Simulation summary

## tetragonal CuSrO2, ε_biax = +1.6% in the (001) plane
optPBE-vdW results
calculated E_g: 0.00 eV
expt.: unstrained CuSrO2 (phase not stated): optical gap 1.8 eV

## GaAl3N4 (P-43m), +1.5% biaxial strain in the (111) plane
WC results
calculated E_g: 3.14 eV
expt.: GaAl3N4 (alloy, P63mc): band gap 5.2 eV (film, doped, 295 K, photoluminescence)

## Pt3HfS3Se5 (Pm)
r2SCANh results
calculated E_g: 0.85 eV

## Ni2CoPt6Zn3 (C2/m)
HSE06 results
calculated E_g: 0.00 eV

## Ni2YCa (P4/mmm)
PBEsol results
calculated E_g: 0.00 eV

## MnTiTe4 (P-3m1), shear strain of +2.25% between the [11-20] and [0001] directions
PBEsol+SOC results
calculated E_g: 0.00 eV

## Hg4S2SeTe (P-4m2)
mTASK results
calculated E_g: 0.00 eV

## Pd2LaAs2 (Fmmm)
HISS+SOC results
calculated E_g: 0.00 eV
expt.: Pd2LaAs2 (ThCr2Si2 type, collapsed tetragonal, I4/mmm): band gap 0 eV (a metal, no gap)

## ZrReSi (P-62m)
r2SCAN+D3(BJ)-ATM+SOC results
calculated E_g: 0.00 eV

## Rh4Zr4Zn3Mg (I4mm), -0.8% [001] uniaxial strain
PBEsol results
calculated E_g: 0.00 eV

## LaCaBa10 (I4/mmm), +2% biaxial strain in (100), no Poisson relaxation
r2SCAN results
calculated E_g: 0.00 eV

## Zn3Hg3Mg2Te8 (P3m1)
HSE06 results
calculated E_g: 0.91 eV

## Ni7Pt (Fm-3m)
PBEsol+DMFT results
calculated E_g: 0.00 eV

## AlTa2C MAX phase (P63/mmc), -3% biaxial strain in (11-20), no Poisson relaxation
LAK results
calculated E_g: 0.00 eV
expt.: unstrained AlTa2C (211 MAX phase, P63/mmc): band gap 0 eV (a metal, no gap)

## Pb2SiGe3 (Cm), keeping the Sn2SiGe3 lattice
HSE12s results
calculated E_g: 0.00 eV

## Al4In2P3As3 (P3m1), ε_biax = +2% in the (0001) plane
r2SCAN+D4 results
calculated E_g: 1.21 eV

## Rb2SnF2Cl4 (C2/m)
r2SCAN0 results
calculated E_g: 6.10 eV

## stannite Cu2CdSiTe4 (I-42m), +0.5% biaxial strain in the (001) plane
GW (G0W0 from PBEsol) results
calculated E_g: 0.90 eV

## B5N4Sb (I-4)
r2SCAN results
calculated E_g: 2.89 eV

## Be2SrN2 (I4/mcm)
HSE06 results
calculated E_g: 3.05 eV

## SnCaO3 (Cmcm)
r2SCAN0 results
calculated E_g: 5.50 eV
expt.: SnCaO3 (orthorhombic perovskite): band gap 4.4 eV

## BiHgOTe (C2)
LDA results
calculated E_g: 0.00 eV

## Heusler SnPd2Sc (Fm-3m)
HSE03 results
calculated E_g: 0.00 eV
expt.: band gap 0 eV (a metal, no gap)

## Mg2BaSb2 (P-3m1)
GLLB-SC results
calculated E_g: 1.82 eV